Calculated properties

[PBEsol] Hf₄C₃N in R-3m: ΔE_f = -1.30 eV atom⁻¹
[PBEsol] ordered Hf₀.₅Zr₀.₂₅Ti₀.₂₅CuSi₂ in I4mm (remark: doubtful: it includes the strain energy of another functional's geometry): ΔE_f = -0.54 eV atom⁻¹
[r2SCAN+rVV10] rutile SnO₂ in P4₂/mnm (remark: doubtful: it includes the strain energy of another functional's geometry): ΔE_f = -2.04 eV atom⁻¹ [experiment: formation enthalpy = -580.7 kJ/mol (tetragonal, 298 K)]
[SCAN] CrVO4-type FeVO₄ (remark: not the ground state; doubtful: it includes the strain energy of another functional's geometry): ΔE_f = -2.17 eV atom⁻¹ [experiment: FeVO4 (P-1): formation enthalpy = -277.72 kcal/mol (298 K)]
[r2SCAN+rVV10] alpha-quartz SiO2 in P3221 (remark: doubtful: it includes the strain energy of another functional's geometry): ΔE_f = -3.07 eV atom⁻¹ [experiment: formation enthalpy = -217.5 kcal/mol (quartz, 298 K)]
[LDA] ZrSnGeSiO₈ in Imm2: ΔE_f = -2.54 eV atom⁻¹
[PBE] In₂S₂Se in C2: ΔE_f = -0.51 eV atom⁻¹
[PBEsol] ordered Mg₀.₅Hg₀.₅Se₀.₅Te₀.₅ in R3m: ΔE_f = -0.55 eV atom⁻¹
[optB88-vdW] β-Si₃N₄ (remark: doubtful: it includes the strain energy of another functional's geometry): ΔE_f = -1.33 eV atom⁻¹ [experiment: formation enthalpy = -828 kJ/mol (powder, 298.15 K, fluorine combustion calorimetry)]
[PET-OMat-S (machine-learned potential)] NiCuAl in Cm: ΔE_f = -0.28 eV atom⁻¹
[PBEsol] CsErSe4 in P4/nbm (remark: not the ground state): ΔE_f = -1.15 eV atom⁻¹
[PBE] MgCd₂Zn₃O₆ in P31m: ΔE_f = -1.46 eV atom⁻¹
[PET-OMat-S (machine-learned potential)] Ti₃Fe₅ in Im-3m: ΔE_f = -0.28 eV atom⁻¹
[SevenNet-0 (machine-learned potential)] ordered Na₀.₅Li₀.₅TaO₃ in R3: ΔE_f = -2.70 eV atom⁻¹
[PET-OMat-S (machine-learned potential)] ordered CdTe₀.₇₅Se₀.₂₅ in P6₃mc: ΔE_f = -0.50 eV atom⁻¹
[PET-OMAD-S (machine-learned potential)] ordered Ta₀.₇₅Nb₀.₂₅N in C2: ΔE_f = -1.29 eV atom⁻¹
[SevenNet-0 (machine-learned potential)] BiOBr in Pnma: ΔE_f = -1.13 eV atom⁻¹ [experiment: BiOBr (P4/nmm): formation enthalpy = -297 kJ/mol, or -1.03 eV/atom]
[r2SCAN] zinc blende GaAs (remark: doubtful: it includes the strain energy of another functional's geometry): ΔE_f = -0.46 eV atom⁻¹ [experiment: formation enthalpy = -74 kJ/mol (zincblende)]
[optB86b-vdW] Nb₆Fe₇ in R-3m (remark: doubtful: it includes the strain energy of another functional's geometry): ΔE_f = -0.14 eV atom⁻¹
[PBE] wolframite-type ScNbO4 in P2/c: ΔE_f = -3.08 eV atom⁻¹
[LDA] HfSSe in P3m1 (remark: doubtful: it includes the strain energy of another functional's geometry): ΔE_f = -1.53 eV atom⁻¹
[LDA] Ba₂SrTi₃O₉ in P-3m1: ΔE_f = -3.53 eV atom⁻¹
[PBEsol] LiAgCl2 in P4/mmm: ΔE_f = -1.13 eV atom⁻¹
[LDA] RhAg₃ in Cmmm (remark: doubtful: it includes the strain energy of another functional's geometry): ΔE_f = 0.18 eV atom⁻¹
[PBE] Ta₂NbN₃ in Ima2 (remark: doubtful: it includes the strain energy of another functional's geometry): ΔE_f = -1.27 eV atom⁻¹
[SevenNet-l3i5 (machine-learned potential)] hexagonal GaTe, freestanding sheet, 1L (remark: doubtful: it includes the strain energy of another functional's geometry): ΔE_f = -0.37 eV atom⁻¹
[LDA] Ta₃CrTe₃Se₅, freestanding sheet: ΔE_f = -0.50 eV atom⁻¹
[LDA] zinc blende Si₀.₅Ge₀.₅ (remark: doubtful: it includes the strain energy of another functional's geometry): ΔE_f = 0.03 eV atom⁻¹
[PBEsol] ordered SrHf₀.₂₅Zr₀.₇₅O₃ in P4/m: ΔE_f = -3.43 eV atom⁻¹
[PET-OMAD-S (machine-learned potential)] BaAl₂Si₂ in Pnma: ΔE_f = -0.31 eV atom⁻¹
[PBEsol] Au₂P₃ in C2/m: ΔE_f = -0.12 eV atom⁻¹ [experiment: formation enthalpy = -24.1 kcal/mol (single crystal, 298 K)]
[PBE] ordered In₀.₂Ga₀.₄Al₀.₄As in Cm: ΔE_f = -0.37 eV atom⁻¹